Computed values

At the r2SCAN level, Ca4SbPO (space group I4mm) (remark: signs depend on the cell's orientation) shows a piezo constant e15 of -0.05 C/m², a piezo constant e31 of -0.04 C/m² and a piezo constant e33 of 0.71 C/m². At the r2SCAN level, Li4MoO5 (space group P-1) shows a strongest infrared line wavenumber of 266 cm⁻¹, an IR intensity of the most intense mode of 885 km/mol, a sum of IR intensities of 8299 km/mol and a highest infrared-active longitudinal optical mode frequency of 861 cm⁻¹. According to HSE06, Y 3d5/2 core-level photoemission in CuSiY (space group P6_3/mmc) has an electron binding energy with the Fermi level taken as zero of 155.18 eV. At the r2SCAN level, LaS3Y (space group P2_1/m) (remark: without LO-TO splitting) shows a maximum zone-center phonon frequency (no LO-TO splitting) of 346 cm⁻¹. According to r2SCAN, banalsite (Al4BaNa2O16Si4) (space group Iba2) has a root-mean-square displacement of Na along one axis at 298 K of 0.121 angstrom, a root-mean-square displacement of Ba along one axis at 298 K of 0.086 angstrom, a root-mean-square displacement of Al along one axis at 298 K of 0.074 angstrom, a root-mean-square displacement of Si along one axis at 298 K of 0.072 angstrom and a root-mean-square displacement of O along one axis at 298 K of 0.097 angstrom. At the r2SCAN level, CuNbS3 (space group Pnma) shows a Fröhlich electron-phonon coupling parameter for holes of 0.872, a h⁺ polaron binding energy of 26 meV, a m_pol (holes) of 1.2 m₀ and an average LO phonon energy of 29 meV. At the r2SCAN level, enargite-type Cu3PSe4 (remark: without LO-TO splitting) shows a maximum zone-center phonon frequency (no LO-TO splitting) of 377 cm⁻¹. According to HSE06+SOC, CaGa2 (space group P6_3/mmc) has a ni at 300 K of 3.6e+20 cm⁻³, a ni at 600 K of 3.7e+20 cm⁻³ and a ni at 900 K of 4.1e+20 cm⁻³. According to r2SCAN, BiO6PdSb (space group P-31c) (remark: without LO-TO splitting) has a maximum zone-center phonon frequency (no LO-TO splitting) of 661 cm⁻¹. According to HSE06, wurtzite ZnTe (space group P63mc) has an optical dielectric constant of 7.20, an index of refraction (n) of 2.68, a birefringence magnitude of 0.030, a sub-bandgap reflectance of 0.209 and an electronic polarizability volume of 9.05 Å³ per formula unit. When ZnTe (F-43m) is measured, the electronic permittivity is 7.28. When ZnTe (zincblende, F-43m) is measured, the refractive index is 2.8 (at 1030 nm). At the r2SCAN level, O5Ta2 (space group Cm) shows a Fröhlich polaron constant α of conduction electrons of 4.17, an electron polaron binding energy of 330 meV, an electron effective mass including polaronic renormalisation of 8.2 m₀, a Fröhlich electron-phonon coupling parameter for holes of 3.99, a h⁺ polaron binding energy of 311 meV and a m_pol (holes) of 6.9 m₀. According to r2SCAN and HSE06, copper metaborate B2CuO4 has a maximum thickness-shear electromechanical coupling coefficient k² of 0.4 %, a maximum e31,f of a clamped film of 0.17 C/m² and a maximum energy harvesting figure of merit of 0.6 GPa.